DFT results

PBE run on TaNbRu2 (No. 123) (remark: without LO-TO splitting) finished: highest optical phonon frequency at Γ = 199 cm^-1
PBEsol run on GeBiTe2 (No. 10) finished: bulk modulus K = 53 GPa
revTPSS run on SnGe2O6 (C2/c) finished: average volume per atom = 13 Å³/atom
rSCAN run on Ta (Im-3m) finished: average volume per atom = 18 Å³/atom; vs measured: volume = 18.01 Å³/atom (diffraction)